Q: What does HSE06 give for SnCdTeSe (P4/mmm) (at 3 GPa)?
A: The density of states within about 0.2 eV of the Fermi energy is 0.129 states/eV per atom.

Task: estimate the PET-OMat-S (machine-learned potential) result for Ba2Pd6GaAs (R-3m) (remark: without LO-TO splitting).
Answer: ω<sub>max</sub>(Γ) 262 cm-1

Task: estimate the TASK result for YScCu<sub>2</sub>O<sub>4</sub> (yttrium scandium copper oxide) (P-3m1) (-3.6% biaxial strain in the (0001) plane).
Answer: calculated lowest direct bandgap 3.199 eV

Q: What does SCAN+rVV10 give for a free-standing 2D crystal of ordered SnSe<sub>0.75</sub>Te<sub>0.25</sub>?
A: The hole eff. mass (directional harmonic avg.) is 0.177 mₑ.

Task: estimate the OFR2 result for intermetallic Ta<sub>3</sub>Cr<sub>5</sub> (Cmmm) (+3% uniaxial strain along [010], other dimensions held).
Answer: density of states within about 0.2 eV of the Fermi energy 0.726 states/eV per atom, strain energy E<sub>s</sub> 12.33 meV atom⁻¹ and longitudinal stress in uniaxial tension (+) or compression (−) 9.476 GPa

Task: estimate the PBEsol result for intermetallic NbMnFeGa (P-43m).
Answer: calculated band-gap energy 0.0 eV

Q: What does PBEsol give for intermetallic TaNbCo<sub>3</sub>Cu (R3m)?
A: The density of states within about 0.2 eV of the Fermi energy is 1.197 states/eV per atom.

Q: What does LDA give for Pb5MgSe3Te3 (P3m1) (remark: doubtful: it includes the strain energy of another functional's geometry)?
A: The formation energy from the elements is -0.5 eV atom⁻¹.

Task: estimate the r2SCAN+rVV10 result for Zr6CO2 (P-31m).
Answer: formation energy from the elements -1.6 eV atom⁻¹

Task: estimate the MACE-MPA-0 (machine-learned potential) result for AgAu<sub>3</sub>Bi<sub>4</sub>O<sub>8</sub> (silver gold bismuth oxide) (R-3m).
Answer: formation energy from the elements -0.9 eV atom⁻¹

Task: estimate the HSE06 result for Ba<sub>6</sub>HfTi<sub>3</sub>O<sub>14</sub> (barium hafnium titanium oxide) (Amm2).
Answer: calculated band-gap energy 3.4 eV

Q: What does r2SCAN give for rocksalt YSe (Fm-3m)?
A: The unit-cell edge length a is 5.759 Å, the mass density is 5.837 g/cm³, the mean NN distance is 2.880 Å, the shortest bond length from Se to its first coordination sphere is 2.880 Å and the first-shell Se bond distance (max.) is 2.880 Å.
When it is measured, a = 5.701 Å (powder X-ray diffraction).

Task: estimate the B3PW91 result for Ba<sub>2</sub>Ni<sub>3</sub>O<sub>8</sub> (barium nickel oxide) (C2/m).
Answer: calculated lowest direct bandgap 2.668 eV

Q: What does r2SCAN+rVV10 give for AgPbSeF (P4/nmm)?
A: The average electron effective mass is 0.71 mₑ.

Q: What does r2SCAN give for Mg4LaAl3 (P4/mmm)?
A: The mean atomic volume is 24 Å³ per atom.

Q: What does LDA give for intermetallic NiAgCu<sub>2</sub>Al<sub>6</sub> (P3m1)?
A: The density of states within about 0.2 eV of the Fermi energy is 0.280 states/eV per atom.

Task: estimate the r2SCAN result for RbCo<sub>2</sub>Se<sub>2</sub> (rubidium cobalt selenide) (I4/mmm) (remark: doubtful: it relaxed to a cell whose proportions differ from the given one's by over 8%).
Answer: density of states within about 0.2 eV of the Fermi energy 0.531 states/eV per atom, degree of spin polarisation around E<sub>F</sub> -65.83 %, maximum atom-resolved spin moment 2.231 μ_B and orbital magnetic moment μ<sub>L</sub> of the most magnetic species 0.096 μ_B
Experimentally, it has an ordered moment of 0.59 μB (single crystal, for Co, SQUID-VSM magnetisation).

Q: What does LDA give for intermetallic MgZnSn (P6<sub>3</sub>/mmc)?
A: The mean atomic volume is 19 Å³ per atom.

Task: estimate the LDA result for W2VSnSe8 (P3m1) (remark: doubtful: it includes the strain energy of another functional's geometry).
Answer: formation energy from the elements -0.3 eV atom⁻¹

Task: estimate the HSE06 result for Y3O2 (R-3m) (remark: doubtful: the average over energy may be far from the value at the Fermi level itself, and can even change the other way).
Answer: density of states within about 0.2 eV of the Fermi energy 0.550 states/eV per atom

Q: What does OFR2 give for intermetallic Ni<sub>2</sub>CuSn<sub>2</sub> (P3m1) (on the lattice of Ni2AuSn2)?
A: The density of states within about 0.2 eV of the Fermi energy is 0.374 states/eV per atom.

Q: What does PET-OMAD-S (machine-learned potential) give for Ba2Ag4InPb3 (P-4m2) (remark: without LO-TO splitting)?
A: The ω<sub>max</sub>(Γ) is 139 cm-1.

Task: estimate the rVV10 result for C<sub>14</sub>H<sub>14</sub>Cl<sub>2</sub>N<sub>2</sub>OZn (P-1) (at 3 GPa) (remark: doubtful: the cell isn't fully relaxed).
Answer: mean atomic volume 9 Å³ per atom
Measurements on C14H14Cl2N2OZn (P-1) at ambient pressure find a volume of 11.29 Å³/atom (293 K, diffraction).

Q: What does r2SCAN give for Sc2ZrTaN4 (P2/m) (+2.25% uniaxial strain along [001])?
A: The unit-cell edge length a is 5.465 Å, the lattice constant b is 3.148 Å, the c-axis length is 5.647 Å, the mass density is 7.588 g/cm³, the mean NN distance is 2.236 Å and the shortest bond length from N to its first coordination sphere is 2.219 Å.